- carborundum (P6$_3$mc), +1.6% (0001) biaxial strain: Tersoff (force field) volume 10 Å³ per atom [measured: unstrained SiC (24-layer polytype, R3m): volume 10.37 Å³/atom (diffraction)]